First-principles data

Compound & Symmetry & observed & Functional & Result \\
\hline
titanium nickel hydride (TiNiH3) & Cmcm, orthorhombic & - & r2SCAN meta-GGA & calculated band gap 0.00 eV \\
yttrium telluride (Y2Te5) & Cmcm, orthorhombic & - & r2SCAN meta-GGA & G 20.2 GPa; elastic modulus 52 GPa \\
orthorhombic LaO3Ti & - & volume 12.52 Å³/atom (diffraction) & r2SCAN meta-GGA & average volume per atom 12.4 Å3/atom \\
La4Ni3Rh & Pmm2 & - & r2SCAN meta-GGA & net magnetization 0.00 Bohr magnetons per atom \\
Al2Ba3F2O5 & I4/mmm, tetragonal & - & AFQMC on cohesion (with the RPA's size correction) & E_coh (AFQMC) 5.74 eV/atom; fraction of the cohesive energy due to electron correlation 32 % \\
(110)-oriented intermetallic MnGa2 surface & P4/mmm, tetragonal & - & r2SCAN meta-GGA & vacuum work function 3.87 eV \\
yttrium zirconium nitride (YZr2N3) & I4/mmm, tetragonal & - & r2SCAN meta-GGA & density ρ 6.78 g/cm³; decomposition energy ΔE_d (compound minus competing phases) 46 meV per atom; electronic DOS g(E_F) 0.25 per eV per atom \\
AsIrTe & P2_13, cubic & - & r2SCAN meta-GGA & average volume per atom 19.9 Å3/atom \\
strontium bismuth oxide (SrBi2O6) & P-31m, trigonal & optical gap 2.0 eV (diffuse reflectance) & HSE06 hybrid DFT & calculated band gap 2.77 eV \\
manganese rhodium arsenide (Mn3RhAs4) & Pm, monoclinic & - & r2SCAN meta-GGA & average volume per atom 15.7 Å3/atom \\
(311)-oriented L21 AlFe2Ti surface & - & - & r2SCAN meta-GGA & vacuum work function 3.83 eV \\
sodium lithium aluminum hydride (Na2LiAlH6) & Fm-3m, cubic & - & r2SCAN meta-GGA & net magnetization 0.00 Bohr magnetons per atom \\